Calculated properties

| formula | symmetry | system | measured | functional | volume per atom [Å3/atom] |
|---|---|---|---|---|---|
| HfTi4N5 | Immm | at 4 GPa | - | SevenNet-l3i5 (machine-learned potential) | 10 |
| Ca2ZnO3 | Immm, orthorhombic | - | - | PET-OMat-S (machine-learned potential) | 13 |
| PbCdSeTe | R3m, rhombohedral | -0.5% biaxial strain in the (0001) plane | - | RPBE | 30 |
| KRbAu2O4 | Amm2, orthorhombic | -2% biaxial strain in the (001) plane | - | GGA-PBEsol | 20 |
| Nb | Fm-3m, cubic | - | Nb (Im-3m): volume 17.98 Å³/atom (diffraction) | GFN1-xTB (tight binding) | 19 |
| Li2Be2CTe | P4mm | at 20 GPa | - | GGA-PBE | 11 |
| Ga2PAs | P3m1, trigonal | at 1.5 GPa | - | GGA-PBEsol | 21 |
| Pb3Se2Te | C2/c, monoclinic | -2.4% biaxial strain in the (100) plane | - | GFN1-xTB (tight binding) | 27 |
| Y2ScInN4 | Cm, monoclinic | -2.25% uniaxial strain along [100] | - | PET-OMAD-S (machine-learned potential) | 13 |
| BaPbZrNbO6 | Pmmm | - | - | GGA-PBEsol | 14 |
| Ga6PAs5 | P3m1, trigonal | +1.2% biaxial strain in the (10-10) plane | - | r²SCAN | 23 |
| AlTaO4 | I41md | - | AlTaO4 (C2/m): volume 11.73 Å³/atom (diffraction) | WC | 10 |
| PbGa2Te4 | I-4m2 | - | - | GGA-PBE | 32 |
| SnSi3C2Ge2 | Cm, monoclinic | -1% uniaxial strain along [100] | - | GGA-PBE | 17 |
| In2AsSb | P-4m2, tetragonal | - | - | PET-OMAD-S (machine-learned potential) | 31 |
| Pb8SeTe7 | C2/m | +0.8% uniaxial strain along [010] | - | LDA | 31 |